At the SCAN level, TiMoSi4 (Amm2) (-1.2% biaxial strain in the (100) plane) shows a calculated VBM–CBM gap of 0.00 eV.
According to PBE0@PBE, GeSi5N8 (I-4, No. 82) has a calculated direct band gap of 5.932 eV.
According to LDA, ZnGeO2 (P4mm, No. 99) (on the lattice of PtGeO2) has an average electron effective mass of 0.53 m_0.
According to PBE, NbP (Fm-3m, No. 225) (remark: doubtful: it includes the strain energy of another functional's geometry) has a ΔEf of -0.63 eV atom⁻¹.
At the optB88-vdW level, HfO2 (Pca21) shows a volume of 11.3 Å3/atom. As measured, HfO2 (P21/c) has a volume of 11.53 Å³/atom (diffraction).
According to PBE, Li2RuAl (F-43m, No. 216) has a minimum optical phonon frequency ω_min at the Γ point (imaginary modes negative) of 243.6 cm-1.
According to PBE, In2AlNAs2 (I-4m2) has a bulk modulus K of 71 GPa.
According to GW (G0W0 from PBE), w-BN (+2% uniaxial strain along [0001]) has a calculated direct band gap of 9.859 eV. As measured, BN (hexagonal (layered), P63/mmc) has a smallest direct gap of 6.42 eV (film, 300 K, photocurrent excitation spectroscopy).
At the PBE+U level, Ca2VOsO6 (P21/c) shows a largest atomic spin magnetic moment of 1.850 μB.
At the r²SCAN level, TiNbAl4 (Amm2, No. 38) shows a density of states N(E) averaged over approximately EF ± 0.2 eV of 0.380 states/eV per atom.
According to AM05, Fe4CoO5 (I4/mmm, No. 139) (remark: doubtful: it includes the strain energy of another functional's geometry) has a ΔEf of -0.88 eV atom⁻¹.
According to PBE0@PBE, LaSi2NbO8 (I-4m2, No. 119) (+1.5% biaxial strain in the (001) plane) has a calculated direct band gap of 5.049 eV.
At the MACE-MPA-0 (machine-learned potential) level, MoSiC2 (P6_3mc, No. 186) (+1% biaxial strain in the (0001) plane) shows a minimum optical phonon frequency ω_min at the Γ point (imaginary modes negative) of 82.38 cm-1.
According to MACE-MPA-0 (machine-learned potential), NaLaTi2O6 (Amm2, No. 38) has a minimum optical phonon frequency ω_min at the Γ point (imaginary modes negative) of 44.33 cm-1.
At the HSE06 level, a sheet of ZrS2 (+0.75% uniaxial strain along a shortest lattice vector) shows a calculated direct band gap of 2.478 eV.
At the r²SCAN level, MoCr2Pb6 (C222, No. 21) (remark: not the ground state) shows a density of states N(E) averaged over approximately EF ± 0.2 eV of 0.736 states/eV per atom, a spin polarisation near the Fermi level of 23.93 % and a largest atomic spin magnetic moment of 4.104 μB.
According to PBEsol, BaSrHf2O6 (P4/mmm, No. 123) (-1.5% biaxial strain in the (001) plane) (remark: doubtful) has a strain energy Es of 8.708 meV/atom.
According to PBEsol, Pb2ZrSnO6 (Fm-3m) (at 2.5 GPa) has a unit-cell edge length a of 8.156 Å, a ρ of 8.818 g/cm^3, an average nearest-neighbor distance of 2.201 Å, a shortest Sn nearest-neighbour distance of 2.028 Å, a distance from tin to the furthest atom in its first coordination sphere of 2.028 Å and a relative volume variation of -1.422 %.
According to r²SCAN, OsRuB4 (Pmm2, No. 25) (-2% biaxial strain in the (001) plane) has a volume of 8.8 Å3/atom.
According to PET-OMat-S (machine-learned potential), Lu2PdGa8 (P4/mmm, No. 123) has a volume of 18.7 Å3/atom.
At the PBE level, Sr2ZrRuO6 (P4/mcc) shows a ΔEf of -2.55 eV atom⁻¹.
According to PBE, NaAg2Br2I (P3m1, No. 156) (remark: doubtful: it includes the strain energy of another functional's geometry) has a ΔEf of -0.80 eV atom⁻¹.
According to WC, Ga2NP (P3m1, No. 156) (+1.5% biaxial strain in the (0001) plane) (remark: doubtful: it includes the strain energy of another functional's geometry) has a strain energy Es of 9.206 meV/atom.
According to PBE+D3(BJ), B2 LiAu (+3% shear strain between [001] and [110]) has a density of states N(E) averaged over approximately EF ± 0.2 eV of 0.266 states/eV per atom, a strain energy Es of 2.220 meV/atom and a shear stress τ of 1.623 GPa.